Formula	Symmetry	System	Method	Remark	Result	measured
cubic NbBaO3	-	-	r²SCAN	-	N(E) within ~0.2 eV of E_F 0.254 states/eV per atom	-
Mg2Cd3S4Te	R3m, rhombohedral	-	PET-OMat-S+D3(BJ) (machine-learned potential)	-	arithmetic mean of the Voigt and Reuss shear moduli 15.44 GPa; E_Hill 42.21 GPa; elastic modulus C11 78.28 GPa; elastic modulus C12 41.47 GPa; elastic modulus C13 37.57 GPa; elastic modulus C33 84.99 GPa	-
CuAg2Pt3	P-3m1, trigonal	-	HSE12s	-	theoretical band gap 0.0 eV	-
TlPF6	R-3m	+1.6% biaxial strain in the (0001) plane, other dimensions held	GGA-PBEsol	doubtful: two programs disagree under PBEsol	birefringence Δn (n_e − n_o) 0.046	-
ordered ZrS1.5Se0.5	Pm, monoclinic	-	HSE06+D3(BJ)	-	theoretical band gap 0.7 eV	-
MnInAl2	I4/mmm	-	HSE	-	formation energy 0.0 eV/atom	-
Ag4CuAl5	P4/mmm	-	AM05	-	N(E) within ~0.2 eV of E_F 0.370 states/eV per atom	-
CoMoCr2	Fm-3m, cubic	-	SCAN+rVV10	doubtful	N(E) within ~0.4 eV of E_F 0.917 states/eV per atom; spin polarization near the Fermi level 56.60 %; max. atomic spin moment m_s 1.474 Bohr magnetons	-
ordered In0.25Ga0.75N	R3m, rhombohedral	-	GGA-PBEsol	-	min. optical phonon freq. at Γ (imag. as negative) 73.91 cm^-1	-
Pt2Sc3	P-3m1, trigonal	-	HSE	-	mean atomic volume 20 Å³/atom	-
ZnPt2Sc	P4/mmm, tetragonal	-	r²SCAN	-	resistivity–mean free path product in the basal plane 10.37 10⁻¹⁶ Ω m²	-
wurtzite indium(III) phosphide	P6_3mc, hexagonal	-1.5% biaxial strain in the (10-10) plane	PET-OMAD-S (machine-learned potential)	-	mean atomic volume 25 Å³/atom	unstrained InP (F-43m): volume = 25.41 Å³/atom (diffraction)
In2SbBi	P-4m2, tetragonal	-	GGA-PBEsol	-	K_0 39 GPa	-
Au4Ca2Ba2As3P	Cm, monoclinic	-	GGA-PBEsol	-	K_0 66 GPa	-
AgTlGeF6	P312	-4.5% biaxial strain in the (0001) plane, other dimensions held	GGA-PBEsol	without LO-TO splitting	top zone-centre optical mode 584 cm^-1	-
Ga3InPAs3	R3m, rhombohedral	+3% uniaxial strain along [1-100]	r²SCAN	-	mean transverse strain ε_trans -0.649 %	-
Ga3Ca2	Immm, orthorhombic	-	GGA-PBEsol	-	min. optical phonon freq. at Γ (imag. as negative) 32.66 cm^-1	-
SnNa2K2O4	C2/m, monoclinic	on the lattice of K2Na2PbO4	r²SCAN	-	min. optical phonon freq. at Γ (imag. as negative) 80.89 cm^-1	-
SnIn2CdO6	R-3, rhombohedral	-	r²SCAN	doubtful	c-axis lattice thermal conductivity at room temperature 5.762 W m⁻¹ K⁻¹	-
GaOsCl6	R-3m, rhombohedral	-	r²SCAN+rVV10	not the ground state	formation energy -0.8 eV/atom	-
AlSc2Y3N6	P4/mmm, tetragonal	-	HSE12	-	elastic modulus C33 375.7 GPa; elastic modulus C44 158.5 GPa; VRH Poisson's ratio 0.197; speed of sound (longitudinal, polycrystalline) 8.707 km/s; shear sound speed (polycrystalline) 5.349 km/s; Debye temperature from elastic wave velocities 754.4 K	-
RbNiSbF6	P3	-	r²SCAN+rVV10	doubtful: it relaxed to a cell whose proportions differ from the given one's by over 8%	magnetic moment 0.2 μ_B/atom	-
Sn2GeSi5	P3m1	-	GGA-PBEsol	-	Debye temperature from elastic wave velocities 367.4 K	-
Cs3AuO	P63/mmc	-	EV93	-	relative permittivity ε_r (electronic contribution, averaged over directions) 4.175; mean long-wavelength refractive index 2.043	-
Zn2Ge2P3Sb	C2	-	r²SCAN	-	theoretical density 4.672 g/cm³; ⟨d_NN⟩ 2.381 Å; lattice parameter along the a axis 12.36 Å; cell length b 5.598 Å; cell parameter along the c axis 5.634 Å; ∠(a, c) of the conventional cell 116.5 °	-
Zr8CN	Fm-3m	-	r²SCAN	without LO-TO splitting	top zone-centre optical mode 510 cm^-1	-
W2IrPt	Cmmm	-	GGA-PBEsol	-	N(E) within ~0.2 eV of E_F 0.591 states/eV per atom; average v_F 4.775 10⁵ m/s; arithmetic mean of the Voigt and Reuss shear moduli 193.4 GPa; E_Hill 489.0 GPa; direction-averaged ω_p 6.128 eV; direction-averaged ρλ 9.125 10⁻¹⁶ Ω m²	-
AlB2-type tantalum diboride	-	-3% uniaxial strain along [11-20], other dimensions held	GGA-PBEsol	-	N(E) within ~0.2 eV of E_F 0.325 states/eV per atom; average v_F 8.985 10⁵ m/s; E_strain 17.59 meV per atom; σ_uniaxial (tensile > 0) -21.56 GPa	-
Mg5Be3S6Se2	P3m1, trigonal	-	HSE	-	theoretical band gap 3.6 eV	-
Zr2SSe2Te	P3m1, trigonal	-	DFT-LDA	-	mean atomic volume 25 Å³/atom	-
Sn2Zn2As3Sb	C2, monoclinic	-0.8% biaxial strain in the (001) plane	HISS	-	theoretical band gap 0.9 eV	-
In4Si3GeO14	R-3m, rhombohedral	-	r²SCAN+D3(BJ)-ATM	-	relative permittivity ε_r (electronic contribution, averaged over directions) 3.977; mean long-wavelength refractive index 1.994; birefringence Δn (n_e − n_o) -0.021	-